Q: What does r2SCAN with the coupling to phonons give for Pd6BH3 in P31m?
A: The Sommerfeld coefficient γ in r2SCAN is 8.29 mJ/(mol K²).

Task: estimate the r2SCAN with the coupling to phonons result for ZrTi5C3 in C2/m.
Answer: Sommerfeld coefficient γ in r2SCAN 17.46 mJ/(mol K²)

Q: What does r2SCAN meta-GGA give for orthorhombic Ba₅In₂Se₈ in Fmm2?
A: The formation energy is -1.78 eV per atom.

Q: What does r2SCAN meta-GGA give for triclinic CuSF in P-1?
A: The volume is 14.1 Å³ per atom.

Task: estimate the r2SCAN meta-GGA result for rhombohedral Ag₆Zn₃Si₅Te₁₂ in R3.
Answer: bulk modulus 48 GPa

Task: estimate the r2SCAN with the gap of HSE06, with independent particles result for tetragonal Li₅Ag₂CuMg₄Ge₄Te₁₆ in P-4.
Answer: film's extinction coefficient k at 248 nm 1.57 and film's refractive index n at 248 nm 2.78

Q: What does r2SCAN meta-GGA give for the (112) surface plane of triclinic Ca₂LaTaO₆ in P-1?
A: The surface energy is 1.16 J/m².

Task: estimate the r2SCAN meta-GGA result for rhombohedral Cs₂PbGe in R3.
Answer: magnetic moment 0.00 μB per atom

Q: What does r2SCAN meta-GGA give for cubic SnTe in P2₁3 (temperature: 300)?
A: The lattice thermal conductivity along c at 300 K by the Boltzmann equation in r2SCAN is 0.42 W/(m K).
As measured, SnTe (Fm-3m) has a thermal conductivity of 9.1 W/(m K) (300 K).

Q: What does r2SCAN's bands fitted to HSE06's (with spin-orbit coupling) give for Cu2HgSiTe4 in Pmn21?
A: The band gap of the bands used, in HSE06 with spin-orbit coupling is 0.73 eV.

Task: estimate the r2SCAN, Reuss's bound at 300 K result for ZrSn3O8 in P2/c.
Answer: Reuss bulk modulus at 300 K by r2SCAN 187.9 GPa

Q: What does Slack's formula on r2SCAN's elastic constants give for monoclinic Li₆C₃Cl₂ in P2₁/c?
A: The lattice thermal conductivity at 300 K by Slack's formula is 2.2 W/(m K).

Task: estimate the r2SCAN+U result for GaVO4 in P-1.
Answer: calculated least direct gap 3.59 eV

Task: estimate the r2SCAN+rVV10 result for cubic Pm₃S₄ in I-43d.
Answer: formation energy -2.39 eV per atom

Q: What does r2SCAN+rVV10 give for monoclinic Cs₂SnTe₄ in C2?
A: The volume is 47.5 Å³ per atom.

Task: estimate the r2SCAN+U result for tetragonal LiLaCu₂O₄ in I4/mmm.
Answer: volume 12.0 Å³ per atom

Task: estimate the r2SCAN+U result for triclinic FeS₂O₆ in P-1.
Answer: free path beyond which half of the heat is carried at 300 K by the Boltzmann equation in r2SCAN+U 20.3 nm and share of the heat-carrying phonons' scattering that is by four-phonon collisions at 300 K by the Boltzmann equation in r2SCAN+U 27.1 %

Q: What does r2SCAN meta-GGA give for the (100) surface of Cu2SiTe3 in Cmc21?
A: The surface energy is 0.25 J/m².

Task: estimate the r2SCAN, without spin-orbit coupling, over all directions result for open-framework Si (Si24) in Cmcm.
Answer: electron effective mass 0.32 electron masses
When Si (phase not stated) is measured, the electron mass is 0.19 m_e (lowest value of the anisotropic mass).

Q: What does HSEsol give for orthorhombic CsHgScTeSe₂ in Cmcm?
A: The formation energy is -1.21 eV per atom.

Q: What does HSE06 hybrid DFT give for trigonal ordered Ge₀.₁Si₀.₉C in P3m1?
A: The magnetic moment is 0.00 μB per atom.

Q: What does r2SCAN+rVV10 give for cubic Zr₃Ag in Pm-3m?
A: The formation energy is 0.07 eV per atom.

Task: estimate the HSE06 hybrid DFT result for cubic TaW₂Re in Fm-3m.
Answer: formation energy -0.12 eV per atom

Q: What does r2SCAN meta-GGA give for monoclinic Ca₃Ag₄I₁₀ in C2/m?
A: The density is 4.59 g/cm³, the energy above competing phases is 24 meV/atom and the cohesive energy is 2.89 eV/atom.

Task: estimate the HSE06 hybrid DFT result for rhombohedral ordered Ge₀.₂₅Si₀.₇₅ in R3m.
Answer: calculated least direct gap 1.84 eV and calculated band gap with spin-orbit coupling 1.01 eV

Task: estimate the r2SCAN meta-GGA result for tetragonal YAuGa₆ in P4/mmm.
Answer: formation energy -0.34 eV per atom

Q: What does r2SCAN+rVV10 give for hexagonal Zn₄In₂O₇ in P6₃/mmc?
A: The density is 6.16 g/cm³, the energy above competing phases is 82 meV/atom and the cohesive energy is 4.14 eV/atom.

Task: estimate the Boltzmann equation in r2SCAN+rVV10 result for trigonal Au₃AsS₃ in P-3m1.
Answer: share of the lattice thermal conductivity that is tunnelling between modes at 300 K by the Boltzmann equation in r2SCAN 8.44 %, ratio of the best direction's lattice thermal conductivity to the worst's at 300 K by the Boltzmann equation in r2SCAN 1.81, lattice thermal conductivity in its worst direction at 300 K by the Boltzmann equation in r2SCAN 0.66 W/(m K), mean width of the phonons, as a share of their frequency, at 300 K by the Boltzmann equation in r2SCAN 1.47 % and mean lattice thermal conductivity at 300 K by the Boltzmann equation in r2SCAN 1.01 W/(m K)

Task: estimate the r2SCAN+rVV10 result for monoclinic Ga₈Bi₃Sb₅ in Pm.
Answer: density 6.30 g/cm³, energy above competing phases 20 meV/atom, cohesive energy 2.98 eV/atom and states at Fermi level 0.00 per eV per atom

Task: estimate the r2SCAN meta-GGA result for the (102) surface plane of tetragonal ZnGa₂SiN₄ in I-42m.
Answer: ionization energy 5.63 eV

Task: estimate the HSE06 hybrid DFT result for rhombohedral ZnCo₂O₄ in R3m.
Answer: calculated band gap 1.47 eV
Measurements on ZnCo2O4 (Fd-3m) find an optical gap of 2.26 eV (film, optical transmission).

Q: What does Boltzmann equation in the hybrid HSE06, with Sc's mass set to 69.7 give for monoclinic ScGaO₃ in C2/m (temperature: 300, mass of: Sc, mass: 69.7)?
A: The share of the lattice thermal conductivity that is tunnelling between modes at 300 K by the Boltzmann equation in HSE06, with one element's mass changed is 1.22 %, the share of the heat-carrying phonons' scattering that is by four-phonon collisions at 300 K by the Boltzmann equation in HSE06, with one element's mass changed is 3.7 %, the free path beyond which half of the heat is carried at 300 K by the Boltzmann equation in HSE06, with one element's mass changed is 80.4 nm, the lattice thermal conductivity along a at 300 K by the Boltzmann equation in HSE06, with one element's mass changed is 15.18 W/(m K), the lattice thermal conductivity along b at 300 K by the Boltzmann equation in HSE06, with one element's mass changed is 31.74 W/(m K) and the lattice thermal conductivity along c at 300 K by the Boltzmann equation in HSE06, with one element's mass changed is 18.11 W/(m K).